First-principles data

compound  space group  theory  remark  cell volume per atom [Å³/atom]  expt.
zincblende boron phosphide  F-43m  rev-vdW-DF2  -  11.7  volume 11.68 Å³/atom (diffraction)
Ni2B (dinickel boride)  I4/mcm  rev-vdW-DF2  -  8.7  volume 8.82 Å³/atom (diffraction)
tetragonal Ni12P5  -  rev-vdW-DF2  has imaginary modes  11.0  volume 11.15 Å³/atom (diffraction)
HfI4 (hafnium tetraiodide)  C2/c  rev-vdW-DF2  has imaginary modes  41.0  volume 40.23 Å³/atom (diffraction)